Simulation summary

According to r2SCAN, CuAuSn2 (P-3m1) has a mean atomic volume of 20.7 A^3/atom.
At the PBEsol level, OsPdAs4 (Fdd2, orthorhombic) shows a density of 9.32 g/cm³.
At the r²SCAN+rVV10 level, ScICl4 (C2/m) shows a net magnetic moment μ of 0.00 μB per atom.
At the r²SCAN+rVV10 level, KAgCa2Cl6 (R3, rhombohedral) shows a mean atomic volume of 27.1 A^3/atom.
At the r²SCAN, of the electrons alone, at long wavelengths level, LB4 (I4_1cd, tetragonal) shows a Δn of 0.055 and a RI of 1.599. Experiment gives it a size of the birefringence of 0.055 (at 1014 nm) and a refractive index of 1.5367 (single crystal, at 1529.58 nm, along c, 298 K).
At the isotropic Eliashberg theory in r²SCAN level, rock-salt tin monophosphide (Fm-3m, cubic) shows an isotropic Eliashberg Tc (r2SCAN) of 2.5 K. In experiments on it, the superconducting temperature is 2.8 K.
According to r2SCAN, CaAl2Si2O8 (P21) has an optical dielectric constant of 2.48, a lowest optical phonon frequency of 58 cm^-1, a maximum phonon frequency ω_max at Γ (with NAC) of 1162 cm^-1 and a Pekar factor 1/ε∞ − 1/ε_0 of 0.235.
At the r²SCAN+rVV10 level, TlAgS (Pnma) shows an enthalpy of formation of -0.28 eV/atom. In the lab, it shows a formation enthalpy of -72.91 kJ/mol (298 K, EMF).